Simulation summary

At the G0W0@PBE level, cubic cesium tin chloride in Pm-3m, No. 221 (on the r2SCAN+rVV10 structure) shows a computed min. direct gap of 1.70 eV. When it is measured, the band gap is 2.83 eV (cubic perovskite, powder, 300 K, UV-visible diffuse reflectance).
According to CAM-B3LYP, nickel orthotellurate (Ni3TeO6) in R3, No. 146 (on the r2SCAN+U structure) has a computed min. direct gap of 6.57 eV. When it is measured, the band gap is 2.6 eV (single crystal, optical transmittance).
According to PBE0, Rb2CuVS4 in Fddd, No. 70 (on the r2SCAN+rVV10 structure) has a computed min. direct gap of 3.32 eV.
At the revPBE+D3 level, KClO4 in Pnma shows a computed min. direct gap of 5.81 eV. As measured, it has a band gap of 6.0 eV (approximate value).
According to HSE06, CdI2-type titanium dichloride has a computed min. direct gap of 2.90 eV.
According to AM05, lead sesquioxide (Pb2O3) in P21/c, No. 14 has a computed min. direct gap of 1.22 eV.
At the PBE level, α-sodium metavanadate in C2/c, No. 15 shows a computed min. direct gap of 3.25 eV. As measured, it has a band gap of 3.1 eV (powder, 295 K, diffuse reflectance).
At the HSE06 level, Ba4Ga4SnSe12 in P-421c shows a computed min. direct gap of 2.41 eV. Experiment gives Ba4Ga4SnSe12 (P-421c) a band gap of 2.16 eV (tetragonal).